Calculated properties

1. NbCo4Ag (space group F-43m): DFT-r2SCAN (remark: doubtful) volume 12.9 Å³/atom
2. RuPtAl2 (space group Pmmm): DFT-PBEsol volume 13.6 Å³/atom
3. RhCu4Al5 (space group P4/mmm): LAK volume 13.4 Å³/atom
4. LaRhAs (space group I41md): SCAN+rVV10 volume 21.6 Å³/atom; vs measured: volume 21.84 Å³/atom (diffraction)
5. NbNi3 (space group Pm-3n): PET-OMat-S (machine-learned potential) volume 12.6 Å³/atom; vs measured: NbNi3 (Pmmn): volume 12.32 Å³/atom (diffraction)
6. ordered Ta0.5Nb0.5CoSi (space group P-4m2), (001)-plane biaxial strain: +0.75%: DFT-PBEsol volume 14.6 Å³/atom
7. ZrNbWAl9 (space group Fmm2): DFT-PBEsol volume 15.8 Å³/atom
8. Sc3C2 (space group P-3m1), at a pressure of 5 GPa: MACE-MPA-0 (machine-learned potential) volume 15.1 Å³/atom
9. KLi2Bi (space group Pmmn): DFT-HSE06 volume 29.1 Å³/atom
10. HfAuAl (space group P-6m2): DFT-PBEsol volume 17.7 Å³/atom
11. ordered RbCd0.5Zn0.5P (space group P-6m2): DFT (LDA) volume 26.3 Å³/atom
12. Pt5Se6Te4 (space group P3m1), +0.75% uniaxial strain along [11-20]: r2SCAN+D3(BJ) volume 22.1 Å³/atom